| crystal | symmetry | case | functional | remark | result | expt. |
|---|---|---|---|---|---|---|
| double perovskite Sr$_2$NiWO$_6$ | No. 87 | - | DFT-PBE | not the ground state | unit-cell parameter a 5.589 Å; cell parameter along the c axis 8.013 Å; ρ$_{calc}$ 6.817 g/cc; ⟨d$_{NN}$⟩ 2.082 Å; shortest nearest-neighbor distance 1.932 Å | a = 5.541, c = 7.926 Å (1.5 K, neutron powder diffraction); Sr2NiWO6 (tetragonal double perovskite, I4/m): density = 6.97 g/cm³ (powder, nanostructure, 292 K, X-ray density, nanocrystalline, 49 nm crystallites, XRD Rietveld refinement) |
| Li$_2$PNO$_2$ | No. 36 | Si dopant on a P site, 1 out of 6 | DFT-PBEsol | - | unit-cell parameter a 9.056 Å; cell parameter along the b axis 5.408 Å; cell parameter along the c axis 4.750 Å; avg. dopant–NN distance (4 neighbors) 1.678 Å; relative change in volume per atom 1.462 % | - |
| SnGe2Sb2Te6 | Cm | - | rVV10 | - | unit-cell parameter a 7.544 Å; cell parameter along the b axis 4.358 Å; cell parameter along the c axis 21.95 Å | - |
| SrAl$_2$Si$_2$ | No. 164 | - | DFT-PBEsol | - | unit-cell parameter a 4.178 Å; cell parameter along the c axis 7.327 Å | a = 4.183, c = 7.41 Å (single crystal, 90 K, single-crystal diffraction) |
| ZrWSe$_2$Te$_2$ | No. 156 | Sb dopant on a Zr site, 1 out of 4 | rev-vdW-DF2 | - | unit-cell parameter a 3.551 Å; cell parameter along the c axis 13.82 Å; avg. dopant–NN distance (6 neighbors) 2.972 Å; relative change in volume per atom 0.504 % | - |
| NbWS$_3$Te | No. 156 | In dopant on a W site, 1 out of 4 | PBE+D3(BJ) | - | unit-cell parameter a 3.385 Å; cell parameter along the c axis 12.32 Å; avg. dopant–NN distance (6 neighbors) 2.600 Å; relative change in volume per atom 6.189 % | - |
| B$_2$S$_2$Te | No. 109 | Ge dopant on a B site, 1 out of 12 | DFT-PBE | - | unit-cell parameter a 6.339 Å; cell parameter along the c axis 9.043 Å; avg. dopant–NN distance (3 neighbors) 2.465 Å; relative change in volume per atom 6.293 % | - |
| TaNbCN | R3m | - | DFT (LDA) | - | unit-cell parameter a 3.111 Å; cell parameter along the c axis 15.29 Å | - |
| ordered Cd$_{0.75}$Zn$_{0.25}$O | No. 12 | - | DFT-PBE | - | unit-cell parameter a 10.95 Å; cell parameter along the b axis 3.288 Å; cell parameter along the c axis 5.728 Å; ρ$_{calc}$ 7.637 g/cc; ⟨d$_{NN}$⟩ 2.269 Å; ∠(a, c) of the conventional cell 100.1 ° | - |
| fcc Ru | - | - | DFT-PBEsol | - | unit-cell parameter a 3.766 Å; ρ$_{calc}$ 12.57 g/cc; ⟨d$_{NN}$⟩ 2.663 Å; shortest nearest-neighbor distance 2.663 Å | Ru (hcp, P63/mmc): density = 12.41 g/cm³ (298 K, uncertain) |
| ScBi2AlO6 | R3 | Cd substituting for Bi (site 1 of 2), 25% Cd | DFT-PBEsol | - | unit-cell parameter a 5.483 Å; avg. dopant–NN distance (6 neighbors) 2.383 Å; relative change in volume per atom -2.637 % | - |
| CoNiAl2 | Fm-3m | Pd substituting for Co, 1 in 8 | DFT-PBE | - | unit-cell parameter a 5.788 Å; avg. dopant–NN distance (8 neighbors) 2.568 Å; relative change in volume per atom 1.562 % | - |